[PET-MAD-S 1.6 (machine-learned potential)] rhombohedral ordered In2S1.5Se1.5 in R32, No. 155, under biaxial strain of -1.2% in the (10-10) plane: minimum optical phonon frequency ω_min at the Γ point (imaginary modes negative) = 53.65 cm-1
[rev-vdW-DF2] trigonal ordered MoS0.25Se1.75 in P3m1, No. 156, +2% equibiaxial strain in (0001), other strain components zero: electron effective mass m* = 0.67 mₑ
[DFT-HSE06] tetragonal AuO4I in I-42m, No. 121: calculated band gap Eg = 0.00 eV
[DFT-r2SCAN] hexagonal niobium tungsten molybdenum carbide NbWMoC3 in P-6m2, No. 187, P-6m2 ordering, 0% unlike pairs: calculated band gap Eg = 0.00 eV
[DFT-PBEsol] rhombohedral AgCuNiSn intermetallic in R3m, No. 160: ΔEf = 0.02 eV/atom
[DFT-PBE] monoclinic cobalt platinum nickel silicide CoPt4Ni3Si8 in Pm, No. 6, uniaxial strain ∥ [001]: +1.6%: unit-cell edge length a = 5.378 Å, unit-cell edge length b = 3.446 Å, c-axis length = 11.91 Å, ρ_calc = 9.326 g/cm^3, average nearest-neighbor distance = 2.351 Å, d_min(Ni–first shell) = 2.257 Å
[r2SCAN+D3(BJ)] trigonal gallium indium phosphide Ga5InP6 in P3m1, No. 156: calculated Eg (direct) = 1.534 eV
[DFT-PBE] FeB-type HfSi in Pnma, No. 62: unit-cell edge length a = 6.898 Å, unit-cell edge length b = 3.792 Å, c-axis length = 5.245 Å, ρ_calc = 10.00 g/cm^3, average nearest-neighbor distance = 2.590 Å, d_min(Hf–first shell) = 2.709 Å [lab value: a = 6.889, b = 3.772, c = 5.223 Å (diffraction, on the paper's own axes), density 10.27 g/cm³ (FeB type)]
[PET-OMAD-S+D3(BJ) (machine-learned potential)] GeSi2N4 in Pm, -3% uniaxial strain along [001], other dimensions held: strain energy Es = 10.62 meV per atom, uniaxial tensile stress (negative in compression) = -10.23 GPa
[PBE+U] orthorhombic gadolinium zinc germanide Gd4Zn5Ge6 in Cmc21, No. 36: calculated band gap on the k-point mesh, which may exceed the true gap (0 if below 0.1 eV) = 0.00 eV
[DFT-PBEsol] rhombohedral yttrium aluminum indium nitride Y2AlInN4 in R3m, No. 160 (remark: doubtful): static dielectric constant κ = 52.0
[DFT-r2SCAN] AlB2-type ScB2 in P6/mmm: unit-cell edge length a = 3.146 Å, c-axis length = 3.535 Å, ρ_calc = 3.649 g/cm^3, average nearest-neighbor distance = 2.056 Å [lab value: a = 3.146, c = 3.517 Å (AlB2 type), density 3.67 g/cm³ (AlB2 type, 298 K)]
[DFT-HSE06] cubic PbVO3: maximum site-projected spin moment = 1.156 μB
[DFT-PBE] AgCu2Sb in P3m1, -1.5% uniaxial strain along [11-20]: calculated band gap Eg = 0.00 eV
[DFT (LDA)] T2-V5B2Si: N(E) within ~0.4 eV of EF = 0.464 states/eV per atom
[DFT-PBEsol] SiGe in I-4m2, on the lattice of SiSn: calculated band gap Eg = 0.00 eV [lab value: Si0.5Ge0.5 (alloy, amorphous): optical gap 1.45 eV (film, hydrogenated a-Si,Ge:H, about 50 at.% Ge, glow discharge, Tauc plot)]